DFT results

hybrid DFT (HSE06) run on alpha-ZnP2O6 finished: total magnetic moment per atom = 0.00 μ_B/atom
DFT (r2SCAN) run on ScNiGa5 (P4/mmm) finished: average volume per atom = 15.9 Å³ per atom
DFT (r2SCAN) run on beta-Mn-type Mo3Re2C finished: G-modulus = 47 GPa, Young's modulus = 136 GPa
r²SCAN+rVV10 run on MoN2 (Fd-3m), (100) surface finished: ionization potential (IP) = 6.55 eV
DFT (r2SCAN) run on Ni3ZnGa2 (P-3m1, trigonal) finished: ρ = 8.93 g/cm3, energy relative to competing phases = 11 meV per atom, E_coh per atom = 3.87 eV per atom, Fermi-level density of states = 0.47 per eV per atom
hybrid DFT (HSE06) run on MgAl2SnN4 (Pc) finished: calculated E_gap = 3.52 eV
hybrid DFT (HSE06) run on Ag3SbO4 (P4122) finished: calculated minimum direct energy gap = 1.46 eV
an estimate of Ce³⁺'s light (r²SCAN+U ΔSCF and a learned potential's force constants) run on vaterite LuBO3 (C2/c) finished: estimated Stokes shift of the Ce³⁺ emission = 0.23 eV, est. emission FWHM per band (Ce³⁺ doublet, 300 K) = 205 meV